Calculated properties

We ran PBE+D3(BJ) on InGa3Se2S2 (space group P3m1) and found that its volume is 24 Å³/atom.

When NaSbSTe (space group Pmm2) (pressurized to 4 GPa) is calculated with r²SCAN+D3(BJ)-ATM (remark: doubtful), the density of states within about 0.4 eV of the Fermi level is 0.176 states/eV per atom.

When Nb2W2SSe7 (space group Pm) (+2% biaxial strain parallel to (001)) is calculated with DFT-LDA, the density of states within about 0.4 eV of the Fermi level is 0.451 states/eV per atom.

When Fe4SnSi3 (space group R3) is calculated with PET-OMat-S (machine-learned potential), the energy of formation is -0.2 eV/atom.

When NiHgO4 (space group Amm2) is calculated with DFT-LDA, the volume is 10 Å³/atom.

When RbOs2O6 β-pyrochlore (+3% [001] uniaxial strain) is calculated with PET-MAD-S 1.6 (machine-learned potential), the energy relative to the unstrained cell is 6.766 meV/atom and the uniaxial stress, positive in tension is 4.978 GPa.

When Mn2CoNiGe2 (space group P-6m2) (-1% biaxial strain parallel to (0001)) is calculated with GGA-PBEsol, the density of states within about 0.2 eV of the Fermi level is 0.779 states/eV per atom, the spin polarisation near the Fermi level is -17.40 %, the largest spin moment on one atom is 2.412 μB, the energy relative to the unstrained cell is 3.620 meV/atom and the mean in-plane stress, positive in tension is -4.466 GPa.

We ran DFT-LDA on BeZrCTe (space group R3m) and found that its density of states within about 0.2 eV of the Fermi level is 0.707 states/eV per atom and its mean Fermi velocity is 3.713 10⁵ m/s.

We ran DFT-LDA on PbSnSeTe (space group P4/mmm) (-1% [110] uniaxial strain) and found that its energy relative to the unstrained cell is 1.491 meV/atom and its uniaxial stress, positive in tension is -1.544 GPa.

We ran r²SCAN+D3(BJ) on Nb2WMoSe8 (space group Pmm2) (-1.5% [001] uniaxial strain) and found that its energy relative to the unstrained cell is 2.583 meV/atom and its uniaxial stress, positive in tension is -2.454 GPa.

We ran MACE-MPA-0 (machine-learned potential) on V4AlS8 (space group F-43m) (+1.12% shear strain between [001] and [110]) and found that its energy relative to the unstrained cell is 0.327 meV/atom and its shear stress is 0.535 GPa.

We ran PET-MAD-S 1.6 (machine-learned potential) on In4GaAlSb6 (space group P3m1) and found that its energy of formation is -0.2 eV/atom.

We ran r²SCAN+D4 on ordered Cd0.75Mg0.25Te (space group Cmmm) and found that its density of states within about 0.2 eV of the Fermi level is 0.234 states/eV per atom.

When Al3PAs2 (space group Imm2) is calculated with GGA-PBEsol, the volume is 22 Å³/atom.

When CdMnTe2 (space group Pm) is calculated with PBE+U, the net moment is 0.0 μB/atom.

We ran GGA-PBEsol on Li2Pd (space group P6/mmm) and found that its density is 4.926 g/cm³, its mean distance to the nearest neighbour is 2.502 Å, its lattice constant a is 4.184 Å, its lattice constant c is 2.674 Å and its mean distance from the Pd site to its 14 nearest neighbours is 2.749 Å. When Li2Pd (P6/mmm) is measured, a = 4.231, c = 2.733 Å (powder X-ray diffraction).